First-principles data

Q: What does MACE-MPA-0 (machine-learned potential) give for the (10-10) surface of SnGe (P63mc) (11.2 Å film, hydrogen-capped)?
A: The surface energy referenced to the bulk and molecular H2 is 0.335 J m⁻².

Task: estimate the r2SCAN meta-GGA result for a substitutional Os impurity at the Fe site (6-fold site) in tetragonal Fe3O4 (I41/amd, tetragonal) (1 in every 12 substituted) (remark: doubtful).
Answer: substitutional energy 2.43 eV

Task: estimate the HSE06 hybrid DFT result for the (010) face of orthorhombic HfBa2OS3 (Immm, orthorhombic) (12.4 Å thick film).
Answer: theoretical min. direct gap 2.318 eV

Q: What does MS-B86bl give for the (100) face of tetragonal Li2RbF3 (I4/mmm, tetragonal) (7.7 Å thick film) (remark: doubtful: it includes the strain energy of another functional's geometry)?
A: The γ_surf is 0.27 J m⁻².

Task: estimate the DFT (PBEsol) result for triclinic CoFe3Mo (P1, triclinic).
Answer: near-Fermi-level density of states (DOS, window half-width ≈ 0.4 eV) 0.953 states/eV per atom, spin polarization near the Fermi level -25.90 %, isotropic shear modulus μ (Hill approximation) 93.37 GPa, VRH-averaged elastic modulus E 246.6 GPa, maximum local spin moment 2.267 μB and Hill-averaged Poisson ratio 0.320

Task: estimate the PET-OMat-S (machine-learned potential) result for a neutral Ni monovacancy in orthorhombic InNiZrSe3 (Cmcm, orthorhombic) (36-atom host supercell, chemical potentials taken from the elemental phases).
Answer: defect formation enthalpy ΔH_f 0.78 eV

Q: What does r2SCAN meta-GGA give for neutral antisite Co on the Pd sublattice in hexagonal PdCo2 (P-62m, hexagonal) (36-atom cell, Pd-rich growth conditions)?
A: The defect formation enthalpy ΔH_f is -0.13 eV.

Task: estimate the r2SCAN+SOC result for the (101) face of tetragonal Pt2Rh (I41/amd, tetragonal) (7.6 Å thick film).
Answer: near-Fermi-level density of states (DOS, window half-width ≈ 0.2 eV) 1.594 states/eV per atom

Task: estimate the DFT (PBEsol) result for triclinic ordered RbTe0.5Se0.5S2 (P1, triclinic).
Answer: isotropic shear modulus μ (Hill approximation) 6.93 GPa, VRH-averaged elastic modulus E 18.20 GPa, max. Γ phonon freq. (computed cell) 465.6 1/cm, formation energy referenced to the P1 phases of RbSeS2 and RbTeS2 -18.46 meV/atom, Hill-averaged Poisson ratio 0.314 and aggregate compressional wave velocity V_P 2.719 km/s

Task: estimate the optB88-vdW result for the (110) surface of Sc4TiN5 (I4/mmm) (6.6 Å film).
Answer: near-Fermi-level density of states (DOS, window half-width ≈ 0.2 eV) 0.177 states/eV per atom

Q: What does DFT (PBEsol) give for a neutral Nb-on-Ru antisite in Nb2MoRu (P4/mmm) (32-atom cell, from the pure elements)?
A: The defect formation enthalpy ΔH_f is 0.46 eV.

Task: estimate the HSE06 hybrid DFT result for the (001) surface of CoPd2 (I4/mmm) (22.2 Å film).
Answer: near-Fermi-level density of states (DOS, window half-width ≈ 0.2 eV) 0.285 states/eV per atom, spin polarization near the Fermi level -22.14 % and maximum local spin moment 2.460 μB

Q: What does HSE06+D3(BJ) give for neutral antisite Ga on the In sublattice (next to 1 Ga and 3 Se) in trigonal ordered In0.25Ga0.5Al0.25Se (P3m1, trigonal) (48-atom host supercell, chemical potentials taken from the elemental phases) (remark: doubtful: it includes the strain energy of another functional's geometry)?
A: The defect formation enthalpy ΔH_f is -0.25 eV.

Task: estimate the WC result for Au substituting for Cu in KH3Cu2S2O10 (C2/m) (1 in 4).
Answer: maximum local spin moment 0.568 μB

Task: estimate the r2SCAN meta-GGA result for the (001) face of orthorhombic Co2IrW (Cmcm, orthorhombic) (8.3 Å thick film).
Answer: γ_surf 2.74 J m⁻²

Task: estimate the DFT (PBEsol) result for the (010) face of monoclinic ordered PbS0.25Se0.25Te0.5 (C2/m, monoclinic) (6.6 Å thick film).
Answer: γ_surf 0.54 J m⁻²

Q: What does HSE06 hybrid DFT give for a substitutional Cl impurity at the Br site in trigonal MgRbSbBr6 (P312, trigonal) (dopant: Cl, 16.7%)?
A: The a-axis length is 7.092 Å, the cell length c is 7.654 Å, the average bond length at the dopant site (2 nearest neighbors) is 2.596 Å and the relative variation of the volume per atom is -2.703 %.

Task: estimate the r2SCAN+rVV10 result for a substitutional Sn impurity at the Pt site in L10 PtCo (1 in every 16 substituted).
Answer: near-Fermi-level density of states (DOS, window half-width ≈ 0.4 eV) 0.789 states/eV per atom, spin polarization near the Fermi level -64.91 %, total magnetization of the cell 37.9 μB and maximum local spin moment 2.163 μB

Q: What does r2SCAN meta-GGA give for the (100) face of tetragonal FeLaBaO4 (I4mm, tetragonal) (3.8 Å thick film)?
A: The net spin moment is 0.71 μB per atom.

Q: What does r2SCAN+rVV10 give for a substitutional Pb impurity at the Tl site in trigonal TlScGeBr6 (P312, trigonal) (1 in every 6 substituted)?
A: The total magnetization of the cell is 1 μB and the maximum local spin moment is 0.116 μB.

Task: estimate the SG4 result for CdSnAsSb (Cc).
Answer: E_f 0.00 eV atom⁻¹

Q: What does DFT-LDA give for monoclinic Cr3Mo2C2 (C2/m, monoclinic)?
A: The theoretical band-gap energy is 0.00 eV.

Q: What does r2SCAN meta-GGA give for a substitutional P impurity at the As site (site 3 of 4) in monoclinic Al3Ga2In2As7 (Cm, monoclinic) (1 in every 14 substituted)?
A: The a-axis length is 7.070 Å, the cell parameter along the b axis is 28.62 Å, the cell length c is 4.086 Å, the average bond length at the dopant site (4 nearest neighbors) is 2.462 Å and the relative variation of the volume per atom is -0.773 %.

Q: What does r2SCAN meta-GGA give for orthorhombic KO2Cl (Cmcm, orthorhombic)?
A: The a-axis length is 6.149 Å, the cell parameter along the b axis is 6.330 Å and the cell length c is 7.337 Å.
As measured, KO2Cl (Cmcm) has a = 6.145, b = 6.38, c = 7.375 Å (293 K, diffraction, on the paper's own axes).

Task: estimate the DFT (PBEsol) result for the (110) face of monoclinic CuMgCa (P21/c, monoclinic) (8.3 Å thick film).
Answer: near-Fermi-level density of states (DOS, window half-width ≈ 0.2 eV) 0.599 states/eV per atom

Task: estimate the r2SCAN+D3(BJ)-ATM result for neutral antisite Al on the Ag sublattice in tetragonal Al2AgV (P4/mmm, tetragonal) (32-atom host supercell, chemical potentials taken from the elemental phases).
Answer: defect formation enthalpy ΔH_f 0.79 eV

Task: estimate the optB86b-vdW result for orthorhombic Co2FeSiGe (Pmma, orthorhombic) (remark: doubtful: it includes the strain energy of another functional's geometry).
Answer: formation energy referenced to the Pmma phases of FeCo2Ge2 and FeCo2Si2 14.14 meV/atom

Q: What does HISS+SOC give for a 2D sheet of triclinic ScSe2 (P-1, triclinic) (layer number N = 1)?
A: The conduction band minimum below the vacuum level is 4.04 eV.

Task: estimate the HSE06 hybrid DFT result for a neutral Al monovacancy (5-fold site) in tetragonal Al4La (I4/mmm, tetragonal) (25-atom cell, La-rich growth conditions) (remark: doubtful: it includes the strain energy of another functional's geometry).
Answer: defect formation enthalpy ΔH_f -0.23 eV

Task: estimate the DFT (PBEsol) result for a neutral Ti monovacancy (site 3 of 3) in rhombohedral Ta3Ti5C4 (R3m, rhombohedral) (24-atom host supercell, chemical potentials taken from the elemental phases).
Answer: defect formation enthalpy ΔH_f 4.82 eV

Q: What does r2SCAN meta-GGA give for a neutral Ga monovacancy (site 2 of 3) in orthorhombic Ga8RhSc2 (Cmmm, orthorhombic) (33-atom host supercell, chemical potentials taken from the elemental phases)?
A: The defect formation enthalpy ΔH_f is 1.06 eV.

Task: estimate the HSE06 hybrid DFT result for the (100) surface of Cd2SnSiP4 (I-4) (8.6 Å film).
Answer: mean distance to the closest neighbouring atom 2.362 Å, height difference between the highest and lowest nuclei in the film 8.550 Å and shortest interatomic distance d_min 2.238 Å